monoclinic RbPBr₆ (C2/m) / MS1 / atomic volume 37.0 A^3/atom
NbPtGa (F-43m), +2% uniaxial strain along [001] / GGA-PBEsol / atomic volume 18.0 A^3/atom
orthorhombic Ga₂AlB₂N₅ (Imm2), under 6 GPa / r2SCAN+rVV10 / atomic volume 8.6 A^3/atom
alpha-MgCl₂ (R-3m) / r2SCAN+rVV10 / atomic volume 22.0 A^3/atom [experiment: volume = 21.88 Å³/atom (diffraction)]